Computed values

| Crystal | Symmetry | Case | Functional | Remark | Highest zone-center phonon frequency [cm-1] | measured |
|---|---|---|---|---|---|---|
| hexagonal TiNbWN₃ | No. 174 | - | DFT (PBEsol) | without LO-TO splitting | 597 | - |
| rhombohedral Cd₄MgS₄Se | No. 160 | biaxially strained by +1.6% in the (11-20) plane | r2SCAN meta-GGA | without LO-TO splitting | 358 | - |
| tetragonal BaCaGa | No. 107 | - | DFT (PBEsol) | without LO-TO splitting | 149 | - |
| CuAu-ordered CuAlS₂ | - | - | r2SCAN meta-GGA | without LO-TO splitting | 458 | CuAlS2 (I-42d): highest zone-centre phonon 446 cm⁻¹ (single crystal, 300 K, Raman scattering) |